Q: What does r2SCAN+U give for Li2NiFe3F12 (P2)?
A: The ρ_calc is 3.93 g/cm^3.

Q: What does G0W0 from r2SCAN (with r2SCAN's spin-orbit coupling added) give for Pb2Hg4CdF10 (I4/mmm)?
A: The calculated direct bandgap E_g,dir (G0W0 with SOC) is 4.68 eV and the smallest vertical gap minus band gap by single-shot GW including spin-orbit effects is 0.74 eV.

In experiments on NaCrSe2 (R-3m), the saturation moment per atom is 0.75 μB (single crystal, in a saturating field, 2 K, SQUID magnetometry).
Task: estimate the r2SCAN+rVV10 result for NaCrSe2 (R-3m) (remark: the magnetic order is undecided).
Answer: total magnetic moment per atom 0.75 Bohr magnetons per atom

Q: What does r2SCAN+rVV10 give for LiRuF4 (Cmmm)?
A: The total magnetic moment per atom is 0.00 Bohr magnetons per atom.

Task: estimate the DFT-HSE06 result for LiRhTiO4 (Imma).
Answer: calculated E_g^dir 2.76 eV

Task: estimate the DFT-r2SCAN result for Rb2NaMoCl6 (P-6m2).
Answer: max. atomic moment 1.70 Bohr magnetons, saturation magnetization 0.00 T and min(E_non-FM) − E_FM -156 meV per magnetic atom

Q: What does DFT-HSE06 give for Tl3OI (Pm-3m)?
A: The calculated band gap E_g is 0.00 eV.

Task: estimate the DFT-HSE06 result for Ba9Dy4Ga2O18 (Fmmm).
Answer: ρ_calc 6.68 g/cm^3 and energy relative to the most stable decomposition products 65 meV per atom

Task: estimate the r2SCAN+rVV10 result for HgSeS2 (C2).
Answer: relative mass taken up as O2 in the first step 18.6 %

Q: What does r2SCAN+U give for CoMn2Fe3O8 (R-3m)?
A: The formation energy is -1.72 eV atom⁻¹.

Q: What does DFT-r2SCAN give for VPdBe (Pnma)?
A: The ρ_calc is 7.57 g/cm^3, the energy relative to the most stable decomposition products is 135 meV per atom, the E_coh per atom is 4.44 eV atom⁻¹ and the DOS at the Fermi level is 0.55 per eV per atom.

In experiments on UAs2 (P4/nmm), the formation enthalpy is -252 kJ/mol (298 K).
Task: estimate the DFT-PBE result for UAs2 (P4/nmm).
Answer: formation energy -0.66 eV atom⁻¹

Q: What does DFT-r2SCAN give for CsAuHfSe2S (Cmcm) (no spin)?
A: The V/N is 26.9 A^3/atom.

Task: estimate the DFT-HSE06 result for AgTiF6 (P-1).
Answer: calculated E_g^dir 2.98 eV

Q: What does PBEsol+DMFT at 600 K with a fixed double counting give for CrNi2H2 (C2/m) (double counting: fixed, kelvin: 600)?
A: The relative DMFT spectral weight of the magnetic ions at the poorer gap edge (taken as 0 for no gap or a gap set by a wide band) is 0.0 %.

Q: What does r2SCAN+U give for BaMnCl5 (Pmmm)?
A: The ρ_calc is 2.56 g/cm^3 and the energy relative to the most stable decomposition products is 61 meV per atom.

Task: estimate the r2SCAN+rVV10 result for Ta3Ni4Ga5 (P-43m).
Answer: ρ_calc 10.16 g/cm^3, energy relative to the most stable decomposition products 133 meV per atom, E_coh per atom 5.26 eV atom⁻¹ and DOS at the Fermi level 0.48 per eV per atom

Task: estimate the DFT-r2SCAN result for CaLa6Au3 (P6_3mc).
Answer: calculated band gap E_g 0.00 eV

Task: estimate the r2SCAN+U result for Mn2OF5 (P1).
Answer: ρ_calc 4.00 g/cm^3 and energy relative to the most stable decomposition products 68 meV per atom

Q: What does r2SCAN with spin-orbit coupling give for LaBiOSe2 (R-3m)?
A: The VBM spin splitting (r2SCAN) is 0.000 meV, the valence-band-edge Rashba constant calculated with r²SCAN is 0.00 eV Å, the spin splitting at the bottom of the conduction band with the r2SCAN meta-GGA is 0.000 meV, the r2SCAN Rashba coefficient α_R at the CBM is 0.00 eV Å and the valence-band-edge valley splitting calculated with r²SCAN is 0.000 meV.

Q: What does r2SCAN+rVV10 give for CsPb2InO6 (Immm)?
A: The total magnetic moment per atom is 0.00 Bohr magnetons per atom.

Task: estimate the DFT-r2SCAN result for Re2B (Fddd).
Answer: ρ_calc 18.45 g/cm^3, E_coh per atom 7.30 eV atom⁻¹ and DOS at the Fermi level 0.39 per eV per atom

Q: What does r2SCAN+U+rVV10 give for TiBrCl2 (Cmcm)?
A: The calculated E_g^dir is 1.56 eV.

Q: What does r2SCAN+U give for VO (R3m)?
A: The calculated band gap E_g is 2.26 eV.